Simulation summary

## SnBr2 in Pnma, -1.5% uniaxial strain along [001]
r2SCAN+rVV10 results
mean electron effective mass: 0.55 electron masses

## PdRb<sub>2</sub>H<sub>6</sub> in Fm-3m, +1% biaxial strain in the (001) plane
LDA+SOC results
remark: doubtful
mean electron effective mass: 0.68 electron masses

## Cr<sub>2</sub>VHfN<sub>2</sub> in Amm2
r2SCAN results
remark: doubtful
calculated band gap: 0.00 eV

## CaO2 in I4/mmm, at 12 GPa
HSE06+BSE results
binding energy of the lowest direct exciton: 1.385 eV
refractive index at 589 nm with excitons: 1.916
lab value: CaO2 (tetragonal, I4/mmm) at ambient pressure: refractive index = 1.895 (at 589 nm)

## RuRhCo in Pmm2
PBEsol+DMFT results
largest lasting moment of a d shell in the paramagnet: 0.883 μB
largest instantaneous moment of a d shell: 1.716 μB
mass enhancement of the quasiparticles: 1.795

## PtZnF<sub>6</sub> in P-31c
SevenNet-0 (machine-learned potential) results
volume: 12.9 Å³ per atom
lab value: PtZnF6 (R-3): volume = 12.37 Å³/atom (diffraction)

## MnTl<sub>2</sub>SiS<sub>4</sub> in I-42m
HISS results
hole mass (harmonic mean over directions): 0.697 m_e
largest spin moment on one atom: 4.545 μB

## AgAuCu4 in C2/m, -1.5% uniaxial strain along [010]
r2SCAN results
longest distance from Cu to its first shell of neighbours: 2.883 Å
mean transverse strain: 0.704 %

## marcasite ferrous disulfide in Pnnm, +2.4% uniaxial strain along [010], other dimensions held
optB88-vdW results
remark: doubtful
hole mass (harmonic mean over directions): 0.895 m_e

## Ba<sub>2</sub>Zn<sub>2</sub>PBiO in Cm
HSE06 results
calculated smallest direct gap: 0.778 eV

## TaSrH<sub>7</sub> in P2<sub>1</sub>/m
r2SCAN results
remark: doubtful
hole mass (harmonic mean over directions): 1.336 m_e

## Ga<sub>2</sub>Al<sub>2</sub>BP<sub>5</sub> in R3m, R3m order with 14% unlike pairs
PET-OMAD-S (machine-learned potential) results
volume: 18.5 Å³ per atom

## C<sub>9</sub>H<sub>14</sub>Br<sub>6</sub>N<sub>2</sub>O<sub>4</sub> in P2<sub>1</sub>, on the lattice of C9H14Cl6N2O4
r2SCAN+D3(BJ) results
calculated band gap: 3.13 eV

## SrSn2Se3 in Immm, +1.2% uniaxial strain along [010]
HSE03 results
calculated band gap: 0.87 eV

## FeMnGe in P6<sub>3</sub>/mmc
PBEsol+SOC results
net magnetic moment: 0.90 μB per atom

## Al<sub>2</sub>Cd<sub>2</sub>Se<sub>3</sub>Te<sub>2</sub> in P-3m1
LDA (VWN) results
calculated smallest direct gap: 0.884 eV

## monoclinic tungstia in P2<sub>1</sub>/c, +3% shear strain between [010] and [001]
HISS results
mean electron effective mass: 0.43 electron masses
lab value: unstrained WO3 (P21/c): electron mass = 0.9 m_e (298 K, approximate value)

## Ga<sub>3</sub>Y<sub>5</sub>N<sub>8</sub> in C222
DD-RSH-CAM results
onset of strong absorption (10 per μm): 3.084 eV
reflectance at 589 nm: 24.59 %
refractive index at 589 nm: 2.968
extinction coefficient at 589 nm: 0.002
refractive index at 193 nm: 2.457
extinction coefficient at 193 nm: 1.391

## Rh<sub>3</sub>MnCa<sub>2</sub> in R-3m
PBEsol results
lattice constant a: 5.432 Å
lattice constant c: 12.11 Å
density: 7.146 g/cm³
mean distance to the nearest neighbour: 2.694 Å

## Zn<sub>2</sub>Hg<sub>3</sub>Te<sub>5</sub> in R-3m
PBEsol results
remark: doubtful: the k-mesh, or the interpolation on it, may be too coarse
density of states within about 0.2 eV of the Fermi level: 0.534 states/eV per atom

## Ni<sub>3</sub>FeTi<sub>4</sub> in P4/mmm
PBEsol results
formation energy: -0.39 eV per atom

## PbSrSi in Pnma
PBEsol results
volume: 27.6 Å³ per atom

## C<sub>10</sub>H<sub>10</sub>F<sub>6</sub>IN<sub>2</sub>P in C2/m, -1% biaxial strain in the (100) plane
rVV10 results
energy relative to the unstrained cell: 0.104 meV/atom
mean in-plane stress, positive in tension: -0.144 GPa

## silver tetracyanoborate in P-43m, -0.8% biaxial strain in the (001) plane
HSE12 results
calculated band gap: 6.55 eV